Simulation summary

DFT-PBEsol run on cubic Li2O8TaTi3 (P4332) finished: Poisson's ratio (Hill average) = 0.299, longitudinal speed of sound in a polycrystal = 6.451 km/s, transverse speed of sound in a polycrystal = 3.454 km/s, elastic Debye temperature = 520.7 K
DFT-r2SCAN run on Nb4CuTe8 (F-43m), on the lattice of V4CuTe8 finished: Poisson's ratio (Hill average) = 0.347, longitudinal speed of sound in a polycrystal = 3.925 km/s, transverse speed of sound in a polycrystal = 1.902 km/s, elastic Debye temperature = 216.2 K
DFT-r2SCAN run on cubic Ga6O12SSr4 (I-43m) finished: Poisson's ratio (Hill average) = 0.394, longitudinal speed of sound in a polycrystal = 5.328 km/s, transverse speed of sound in a polycrystal = 2.225 km/s, elastic Debye temperature = 282.2 K
DFT-r2SCAN run on ZrCu3S4 (P-43m) finished: Poisson's ratio (Hill average) = 0.281, longitudinal speed of sound in a polycrystal = 3.749 km/s, transverse speed of sound in a polycrystal = 2.069 km/s, elastic Debye temperature = 247.6 K
DFT-PBEsol run on double perovskite Ba2MnO6W (remark: not the ground state) finished: Poisson's ratio (Hill average) = 0.305, longitudinal speed of sound in a polycrystal = 4.954 km/s, transverse speed of sound in a polycrystal = 2.625 km/s, elastic Debye temperature = 366.8 K
DFT-PBEsol run on cubic AlMgNbOs (F-43m) finished: Poisson's ratio (Hill average) = 0.306, longitudinal speed of sound in a polycrystal = 5.675 km/s, transverse speed of sound in a polycrystal = 3.000 km/s, elastic Debye temperature = 401.8 K
DFT-HSE06 run on cubic AgRh7 (Fm-3m) finished: Poisson's ratio (Hill average) = 0.290, longitudinal speed of sound in a polycrystal = 5.851 km/s, transverse speed of sound in a polycrystal = 3.182 km/s, elastic Debye temperature = 439.4 K
DFT-PBEsol run on cubic As4Hf4IrRh3 (P-43m) finished: Poisson's ratio (Hill average) = 0.339, longitudinal speed of sound in a polycrystal = 4.692 km/s, transverse speed of sound in a polycrystal = 2.315 km/s, elastic Debye temperature = 294.2 K
DFT-PBEsol run on cubic Lu4NO3 (Pm-3m), in the Sc4NO3 lattice finished: Poisson's ratio (Hill average) = 0.291, longitudinal speed of sound in a polycrystal = 6.203 km/s, transverse speed of sound in a polycrystal = 3.369 km/s, elastic Debye temperature = 506.1 K
DFT (LDA) run on cubic LiRhSnTi (F-43m), in the LiZrRhSn lattice finished: Poisson's ratio (Hill average) = 0.283, longitudinal speed of sound in a polycrystal = 4.841 km/s, transverse speed of sound in a polycrystal = 2.662 km/s, elastic Debye temperature = 350.9 K
DFT-HSE06 run on NbIrPb (F-43m) finished: Poisson's ratio (Hill average) = 0.338, longitudinal speed of sound in a polycrystal = 4.494 km/s, transverse speed of sound in a polycrystal = 2.225 km/s, elastic Debye temperature = 272.1 K, hole mass (harmonic mean over directions) = 0.649 m_e
DFT (LDA) run on cubic GeTe (Fm-3m), at 2 GPa finished: Poisson's ratio (Hill average) = 0.201; vs experiment: GeTe (rhombohedral, R3m) at ambient pressure: Poisson's ratio 0.25 (ceramic, 300 K, derived from ultrasonic sound velocities)
DFT-PBEsol run on cubic Ca3O4Sr (Pm-3m) finished: Poisson's ratio (Hill average) = 0.226, longitudinal speed of sound in a polycrystal = 7.266 km/s, transverse speed of sound in a polycrystal = 4.323 km/s, elastic Debye temperature = 584.9 K
DFT-r2SCAN run on cubic CdIn4La4Li3Mg4 (P-43m) finished: Poisson's ratio (Hill average) = 0.269, longitudinal speed of sound in a polycrystal = 3.889 km/s, transverse speed of sound in a polycrystal = 2.185 km/s, elastic Debye temperature = 245.7 K
DFT-PBEsol run on cubic HNa (Fm-3m) finished: Poisson's ratio (Hill average) = 0.170, longitudinal speed of sound in a polycrystal = 5.940 km/s, transverse speed of sound in a polycrystal = 3.746 km/s, elastic Debye temperature = 512.1 K
DFT-PBEsol run on cubic BRh3Ta (Pm-3m) finished: Poisson's ratio (Hill average) = 0.416